Computed values

Formula & lab value & Functional & Volume by the RPA [Å³ per atom] \\
\hline
t-hafnium oxide & HfO2 (P21/c): volume 11.53 Å³/atom (diffraction) & the RPA on the volume (on r2SCAN's orbitals) & 10.91 \\